## defect chalcopyrite CdIn₂Te₄
LDA results
unit cell dimension a: 6.152 angstrom
length of lattice vector c: 12.279 angstrom
observed: a = 6.205, c = 12.401 Å (X-ray diffraction)

## spinel CdEr₂S₄
revPBE results
unit cell dimension a: 11.311 angstrom
observed: a = 11.135 Å (spinel)

## CrCs₂O₄ (Pnma, #62)
vdW-DF3-opt2 results
unit cell dimension a: 8.372 angstrom
cell parameter along the b axis: 6.240 angstrom
length of lattice vector c: 11.100 angstrom
observed: a = 8.363, b = 6.226, c = 11.135 Å (diffraction, on the paper's own axes)

## spinel Cr₂FeO₄
PBE results
unit cell dimension a: 8.378 angstrom
observed: a = 8.36 Å (chromite, spinel, natural chromite at 0% Al2O3)

## ilmenite NiO₃Ti
HSE06+D3 results
remark: D3 may have made this false
unit cell dimension a: 4.995 angstrom
length of lattice vector c: 13.662 angstrom
observed: a = 5.031, c = 13.788 Å (ilmenite, 298 K)

## GeK₄P₄S₁₂ (C2/c, #15)
AM05 results
unit cell dimension a: 12.712 angstrom
cell parameter along the b axis: 8.150 angstrom
length of lattice vector c: 23.620 angstrom
unit-cell angle β: 101.85 °

## PbBi2S4 (Pnma)
PBEsol results
unit cell dimension a: 11.650 angstrom
cell parameter along the b axis: 4.050 angstrom
length of lattice vector c: 14.459 angstrom
observed: a = 11.79, b = 4.1, c = 14.59 Å (diffraction, on the paper's own axes)

## pyrite-type OsS₂ (Pa3̄, #205)
optB86b-vdW results
unit cell dimension a: 5.650 angstrom
observed: a = 5.65 Å (pyrite type (C2))

## CaV2O6 (C2/m)
r2SCAN results
unit cell dimension a: 10.120 angstrom
length of lattice vector c: 7.128 angstrom
unit-cell angle β: 103.48 °
observed: a = 10.063, b = 3.674, c = 7.04 Å (powder, synchrotron X-ray diffraction, on the paper's own axes)

## Ag₂Sc (I4/mmm, #139)
rev-vdW-DF2 results
unit cell dimension a: 3.534 angstrom
length of lattice vector c: 8.875 angstrom
observed: a = 3.519, c = 8.992 Å (MoSi2 type)

## LaRu₄Sb₁₂ (Im3̄, #204)
rev-vdW-DF2 results
unit cell dimension a: 9.353 angstrom
observed: a = 9.278 Å (filled skutterudite)

## H₃O₆RbSe₂ (P2₁2₁2₁, #19)
PBE results
unit cell dimension a: 6.096 angstrom
cell parameter along the b axis: 6.570 angstrom
length of lattice vector c: 18.323 angstrom
observed: a = 5.899, b = 6.243, c = 17.909 Å (diffraction, on the paper's own axes)

## spinel CuRh₂S₄
OFR2 results
unit cell dimension a: 9.767 angstrom
observed: a = 9.72 Å (spinel)

## Nd₂Te₃ (Pnma, #62)
r2SCAN+rVV10 results
unit cell dimension a: 12.294 angstrom
cell parameter along the b axis: 4.411 angstrom
length of lattice vector c: 11.982 angstrom
observed: a = 12.186, b = 4.387, c = 11.869 Å (153 K, diffraction, on the paper's own axes)

## BaYb2CuO5 (Pnma)
HSE06+D3 results
unit cell dimension a: 11.924 angstrom
cell parameter along the b axis: 5.551 angstrom
length of lattice vector c: 6.980 angstrom
observed: a = 12.065, b = 5.615, c = 7.057 Å (diffraction, on the paper's own axes)

## bismuthinite (Bi₂S₃)
r2SCAN0 results
unit cell dimension a: 11.649 angstrom
cell parameter along the b axis: 3.973 angstrom
length of lattice vector c: 11.228 angstrom
observed: a = 11.269, b = 3.972, c = 11.129 Å (diffraction, on the paper's own axes)

## Cl₄Cs₂Hg (Pnma, #62)
AM05 results
unit cell dimension a: 9.911 angstrom
cell parameter along the b axis: 7.760 angstrom
length of lattice vector c: 14.144 angstrom
observed: a = 9.82, b = 7.607, c = 13.422 Å (orthorhombic, 300 K, powder XRD, on the paper's own axes)

## ErBiW2O9 (Pnma)
revPBE results
unit cell dimension a: 32.576 angstrom
cell parameter along the b axis: 5.731 angstrom
length of lattice vector c: 4.008 angstrom
observed: a = 32.112, b = 5.64, c = 3.958 Å (293 K, diffraction, on the paper's own axes)

## cubic H₂La
r2SCAN+D4 results
unit cell dimension a: 5.636 angstrom
observed: a = 5.66 Å (fcc, approximate value, X-ray diffraction)

## L12-ordered CrPt₃
optB86b-vdW results
unit cell dimension a: 3.891 angstrom
observed: a = 3.874 Å (quoted Cr-Cr distance along the cube edge)

## α-P4S3 (Pnma)
BEEF-vdW results
unit cell dimension a: 11.376 angstrom
cell parameter along the b axis: 10.341 angstrom
length of lattice vector c: 14.411 angstrom
observed: a = 10.456, b = 9.548, c = 13.625 Å (diffraction, on the paper's own axes)

## CsHoTe₃Zn (Cmcm, #63)
revTPSS results
unit cell dimension a: 4.364 angstrom
cell parameter along the b axis: 17.207 angstrom
length of lattice vector c: 11.536 angstrom
observed: a = 4.376, b = 16.721, c = 11.582 Å (153 K, X-ray diffraction, on the paper's own axes)

## CdSb-type SbZn
BEEF-vdW results
unit cell dimension a: 6.392 angstrom
cell parameter along the b axis: 7.897 angstrom
length of lattice vector c: 8.288 angstrom
observed: a = 6.162 Å (orthorhombic SbZn, single crystal, 9 K, single-crystal XRD, on the paper's own axes)

## BiPS₄ (Ibca, #73)
PBE0 results
unit cell dimension a: 11.224 angstrom
cell parameter along the b axis: 10.711 angstrom
length of lattice vector c: 20.059 angstrom
observed: a = 10.601, b = 11.112, c = 19.661 Å (diffraction, on the paper's own axes)